Calculated properties

Crystal, Space group, Case, experimental value, Functional, Remark, Result
monoclinic ordered Ba₂ZnAs₀.₅P₁.₅, Cm, -, -, DFT-PBEsol, -, mean atomic volume 28.0 Å³ per atom
cubic intermetallic IrAl₂, Fm3̄m, -, -, optB88-vdW, -, heat of formation -0.74 eV per atom
zincblende cadmium telluride, F4̄3m, "+4.5% strain along [110], no Poisson relaxation", "unstrained CdTe (zincblende, F-43m): band gap = 1.56 eV (300 K)", DFT (LDA), -, theoretical direct band gap 0.444 eV
orthorhombic Ag₂GeHgSe₂Te₂, Fmm2, -, -, PET-MAD-S 1.6 (machine-learned potential), -, lowest optical phonon frequency at Γ (imaginary shown as negative) 18.94 cm-1
Sr4SeSBr4, C2/m, -, -, optB88-vdW, -, mean atomic volume 33.2 Å³ per atom
zinc-blende GaSb, F-43m, -, "band gap = 0.7 eV (zincblende, 300 K)", DFT-HSE06, -, theoretical electronic band gap 0.76 eV
Li2AlInSeS3, P1, -, -, DFT-PBEsol, -, static dielectric constant 7.8
rhombohedral sodium nickel oxide (Na₂NiO₂), R3̄m, -, Na2NiO2 (Cmc21): volume = 11.84 Å³/atom (diffraction), HISS, doubtful: it relaxed to a cell whose proportions differ from the given one's by over 8%, mean atomic volume 14.7 Å³ per atom
tetragonal intermetallic Ti₃MoRu₄, P4/mmm, -, -, DFT-HSE06, -, electronic density of states near the Fermi level (within about 0.2 eV) 0.358 states/eV per atom
rhombohedral scandium gold oxide (ScAuO₂), R3̄m, biaxially strained by +3% in the (0001) plane, -, SCAN+rVV10, -, energy difference ΔE with respect to the unstrained lattice 14.96 meV/atom; half-trace of the in-plane stress tensor (compression negative) 6.061 GPa
trigonal Cd₃S₂Se₄Sn₃, P3̄m1, lattice parameters set to Pb₃Sn₃S₂Se₄ values, -, PET-OMAD-S (machine-learned potential), -, lowest optical phonon frequency at Γ (imaginary shown as negative) -98.85 cm-1
Cu2TlAlSeS3, P1, -, -, PET-OMAD-S+D3(BJ) (machine-learned potential), -, heat of formation -0.51 eV per atom